D022 Al$_3$Nb by MS-B86bl (remark: doubtful: it includes the strain energy of another functional's geometry) => formation energy per atom -0.4 eV per atom
RbNa2LaI6 (R3) by GGA-PBEsol => isotropic shear modulus μ (Hill approximation) 3.62 GPa, Young's modulus E in the Hill approximation 9.84 GPa, elastic stiffness constant C$_{11}$ 16.40 GPa, elastic stiffness constant C$_{12}$ 10.51 GPa, elastic stiffness constant C$_{13}$ 8.77 GPa
Cu$_2$Ni (P$\bar{3}$m1, no. 164), +2.25% uniaxial strain along [11-20] by CHGNet 0.3.0 (machine-learned potential) => energy difference ΔE with respect to the unstrained lattice 2.034 meV per atom, uniaxial stress (tension positive) 2.257 GPa
Nb$_2$LuYO$_8$ (C2, no. 5) by HSE06 hybrid DFT => formation energy per atom -3.3 eV per atom
GeO$_2$ (I4$_1$/amd, no. 141) by vdW-DF3-opt1 => atomic volume 11 Å^3/atom [expt.: GeO2 (P42/mnm): volume 9.20 Å³/atom (diffraction)]
Pt5Au (P4/mmm) by DFT-LDA => atomic volume 15 Å^3/atom
ZnPt$_5$ (C2/m, no. 12) by HSE06 hybrid DFT => theoretical E$_{gap}$ 0.0 eV
GaIn$_4$P$_4$Sb (R3m, no. 160) by SevenNet-l3i5 (machine-learned potential) => formation energy per atom -0.2 eV per atom